{"compound": "Ga₂Al₃P₅", "space_group": "Cm, no. 8", "system": "+1.5% [100] uniaxial strain", "method": "r²SCAN", "atomic volume [Å³/atom]": 20.6}
{"compound": "PbHg₃S₄", "space_group": "P-43m, no. 215", "method": "HSE", "mass per unit volume [g/cc]": 6.902, "mean NN distance [Å]": 2.611, "lattice constant a [Å]": 6.087, "mean distance between the lead site and the 4 closest atoms [Å]": 2.811}
{"compound": "PtCd15", "space_group": "P-6m2", "method": "PET-OMAD-S (machine-learned potential)", "lowest Γ-point phonon frequency excluding acoustic modes (imaginary reported as negative) [cm⁻¹]": 38.31}
{"compound": "C₄H₅N₃O₂", "space_group": "P1, no. 1", "system": "-1.5% [100] uniaxial strain", "method": "HSE06+D3", "lattice constant a [Å]": 3.953, "b-axis length [Å]": 5.691, "cell parameter along the c axis [Å]": 6.150, "mass per unit volume [g/cc]": 1.578, "mean NN distance [Å]": 1.169, "shortest N nearest-neighbour distance [Å]": 1.227, "expt.": "C4H5N3O2 (P1): a = 3.898, b = 5.723, c = 6.267 Å (single crystal, 104.8 K, single-crystal X-ray diffraction, on the paper's own axes)"}
{"compound": "B19 MoRh", "system": "+2.4% [100] uniaxial strain", "method": "GGA-PBEsol", "near-Fermi-level density of states (DOS, window half-width ≈ 0.2 eV) [states/eV per atom]": 0.773, "average electron speed at the Fermi level [10⁵ m/s]": 5.232, "strain energy [meV per atom]": 11.57, "uniaxial stress (tension positive) [GPa]": 10.53}
{"compound": "La₂CuN₃", "space_group": "Immm, no. 71", "system": "+1.2% equibiaxial strain in (100)", "method": "MACE-MPA-0 (machine-learned potential)", "atomic volume [Å³/atom]": 15.4}
{"compound": "VNi7", "space_group": "Fm-3m", "system": "+1% biaxial strain in the (001) plane", "method": "GGA-PBEsol", "net spin moment [μ_B/atom]": 0.19}
{"compound": "Cs₃RhClF₅", "space_group": "Cm, no. 8", "method": "GGA-PBEsol", "static k value": 6.4}
{"compound": "Cs₂NaSbO₄", "space_group": "I-4, no. 82", "method": "r²SCAN", "computed bandgap energy [eV]": 3.58}
{"compound": "MnPb₃S₂Te₂", "space_group": "R-3m, no. 166", "method": "PET-OMat-S (machine-learned potential)", "lowest Γ-point phonon frequency excluding acoustic modes (imaginary reported as negative) [cm⁻¹]": -31.34}
{"compound": "Tl₂SiS₃", "space_group": "C2/m, no. 12", "method": "GGA-PBEsol", "lowest Γ-point phonon frequency excluding acoustic modes (imaginary reported as negative) [cm⁻¹]": 13.73, "orientationally averaged electronic relative permittivity ε_r,∞": 7.424, "n_avg (long-wavelength limit, mean over directions)": 2.725}
{"compound": "Mg6TiSe8", "space_group": "Fm-3m", "method": "r²SCAN", "strong-absorption onset (α = 10 μm⁻¹) [eV]": 1.411, "589 nm reflectivity [%]": 21.73, "real part of the complex refractive index at 589 nm": 2.727, "k at 589 nm": 0.217, "real part of the complex refractive index at 193 nm": 2.448, "k at 193 nm": 2.171}
{"compound": "In₂TiF₆", "space_group": "C2/m, no. 12", "method": "r²SCAN", "589 nm reflectivity [%]": 14.63, "real part of the complex refractive index at 589 nm": 2.179, "k at 589 nm": 0.323, "real part of the complex refractive index at 193 nm": 1.488, "k at 193 nm": 1.535}
{"compound": "Ga₂AlPAs₂", "space_group": "Imm2, no. 44", "system": "-2% equibiaxial strain in (010)", "method": "GGA-PBEsol", "atomic volume [Å³/atom]": 21.3}
{"compound": "Ni₅In₂", "space_group": "Cccm, no. 66", "system": "-1.5% equibiaxial strain in (001)", "method": "GGA-PBEsol", "near-Fermi-level density of states (DOS, window half-width ≈ 0.4 eV) [states/eV per atom]": 0.960, "strain energy [meV per atom]": 4.778, "mean in-plane stress σ_∥ (positive = tensile) [GPa]": -4.045}
{"compound": "CdF₂", "space_group": "Pnma, no. 62", "method": "r²SCAN", "Voigt–Reuss–Hill shear modulus [GPa]": 30.37, "VRH-averaged elastic modulus E [GPa]": 82.73, "Voigt-Reuss-Hill Poisson ratio ν_VRH": 0.362, "longitudinal acoustic velocity (polycrystalline average) [km/s]": 4.512, "aggregate shear-wave velocity V_S [km/s]": 2.098, "elastic Debye temperature θ_D [K]": 306.7, "expt.": "CdF2 (CaF2 type, Fm-3m): Debye temperature = 317 K (298 K, diffraction, X-ray Debye-Waller factors); CdF2 (Fm-3m): shear modulus = 33 GPa; CdF2 (fluorite, Fm-3m): Poisson's ratio = 0.358 (295 K, Hill average of single-crystal constants, ultrasonic pulse), longitudinal speed of sound = 4.829 km/s (295 K, Hill average of single-crystal constants, ultrasonic pulse), transverse speed of sound = 2.274 km/s (295 K, Hill average of single-crystal constants, ultrasonic pulse)"}